DFT results

LiNbO3-type magnesium metatitanate (R3c, rhombohedral) by optPBE-vdW → formation energy -3.2 eV/atom; vs experiment: MgTiO3 (R-3): formation enthalpy = -1572 kJ/mol, or -3.258 eV/atom (powder, 298 K, quoted from thermochemical tables)
Ba3O2Se (P-3m1) by DFT (PBEsol) → formation energy -2.4 eV/atom
Y2Ir2In (Immm, orthorhombic) by HSE06 hybrid DFT → formation energy -0.9 eV/atom
HfTi2Si6 (C222) by MS1 → formation energy -0.4 eV/atom
Ga7P4As3 (R3m, rhombohedral) by r2SCAN meta-GGA → formation energy -0.5 eV/atom
ZrSiSb2 (Amm2, orthorhombic) by PET-OMat-S (machine-learned potential) → formation energy -0.4 eV/atom
barium platinate (BaPtO3) (C2/m, monoclinic) by MACE-MPA-0 (machine-learned potential) → formation energy -1.6 eV/atom
POBr (P4/nmm, tetragonal) by r2SCAN+D3(BJ) → formation energy -0.5 eV/atom